compound	space group	method	remark	heat of formation [eV per atom]	observed
magnesium gold phosphide MgAu4P2	P42/mnm, No. 136	HSE06 hybrid DFT	doubtful: it includes the strain energy of another functional's geometry	-0.04	-
PbSi6C3Ge4	Imm2, No. 44	DFT (PBEsol)	-	0.34	-
Y3Sb2Te	P-3m1, No. 164	r2SCAN meta-GGA	-	-1.51	-
CaTiAs2O8	C2/m	MACE-MPA-0 (machine-learned potential)	-	-2.21	-
La-Zr-Sn compound La2ZrSn2	Immm, No. 71	SevenNet-l3i5 (machine-learned potential)	-	-0.59	-
Ti-W-Cu compound Ti3WCu2	P4/mmm, No. 123	PET-MAD-S 1.6 (machine-learned potential)	-	-0.04	-
PbZnSSe	P63mc, No. 186	DFT (PBEsol)	-	-0.46	-
Mn-Co-Ga compound MnCo2Ga3	P4/mmm, No. 123	MS-B86bl	doubtful: it includes the strain energy of another functional's geometry	-0.28	-
Zr-Mn-In compound Zr2MnIn	P4/mmm, No. 123	RPA@PBEsol	doubtful: it includes the strain energy of another functional's geometry	-0.24	-
BaCaMg4Sb4	Cmme	mBEEF	doubtful: it includes the strain energy of another functional's geometry	-0.70	-
Fe3Ni	R-3m	DFT (PBEsol)	-	0.03	-
chalcopyrite AgInTe2	-	HSE06 hybrid DFT	-	-0.42	formation enthalpy = -115 kJ/mol, or -0.298 eV per atom (at 298 K, by electromotive force measurements)
lead mercury zinc telluride PbHg2ZnTe4	R3m, No. 160	DFT (PBEsol)	-	-0.15	-
Ti-Ta-Mo compound TiTa2Mo	P4/mmm, No. 123	PET-OMat-S (machine-learned potential)	-	-0.06	-
Hf4ZrS6Se4	P3m1	rev-vdW-DF2	-	-1.58	-
CsHgInCl6	P312	DFT (PBEsol)	-	-1.21	-
V3MoC4	I4/mmm	N12	doubtful: it includes the strain energy of another functional's geometry	-0.32	-
MgCd3STe3	P3m1	r2SCAN meta-GGA	-	-0.75	-
Sn3Bi6SbAs2	C2/m, No. 12	DFT-LDA	doubtful: it includes the strain energy of another functional's geometry	0.06	-
Cs2TeCl2Br4	I4/mmm	DFT-LDA	doubtful: it includes the strain energy of another functional's geometry	-1.41	-
PbMg7S6Se2	P3m1, No. 156	PET-MAD-S 1.6 (machine-learned potential)	-	-1.45	-
K2NiF4-type Ca2SiO4	I4/mmm	RPA@r2SCAN	doubtful: it includes the strain energy of another functional's geometry	-3.21	Ca2SiO4 (β (larnite), P21/c): formation enthalpy = -2307 kJ/mol (298 K)
SnReS3Se	C2/m	DFT-LDA	doubtful: it includes the strain energy of another functional's geometry	-0.33	-
SnAu2SbBi2	Cm, No. 8	PET-OMAD-S (machine-learned potential)	doubtful	-0.04	-
rubidium magnesium arsenide RbMg4As3	P4/mmm, No. 123	PBEsol+D3(BJ)	doubtful: it includes the strain energy of another functional's geometry	-0.61	-
Ag2CuIn4	C2/m	r2SCAN-L	doubtful: it includes the strain energy of another functional's geometry	-0.01	-
SnWS2Se2	P-3m1, No. 164	r2SCAN+rVV10	-	-0.41	-
Cr-Sn compound CrSn2	P6222, No. 180	AM05	doubtful: it includes the strain energy of another functional's geometry	0.40	-
PbZnS2	P4/mmm	SOGGA	-	-0.32	-
calcium ruthenium bismuth oxide Ca2RuBiO6	Fm-3m, No. 225	DFT (PBEsol)	-	-1.68	-
TiIrRhGa	I-4m2	optB86b-vdW	doubtful: it includes the strain energy of another functional's geometry	-0.85	-
Rh-Mn compound RhMn	Pm-3m, No. 221	MS2	not the ground state; doubtful: the cell's symmetry or starting geometry may have kept it from a lower structure	-0.22	-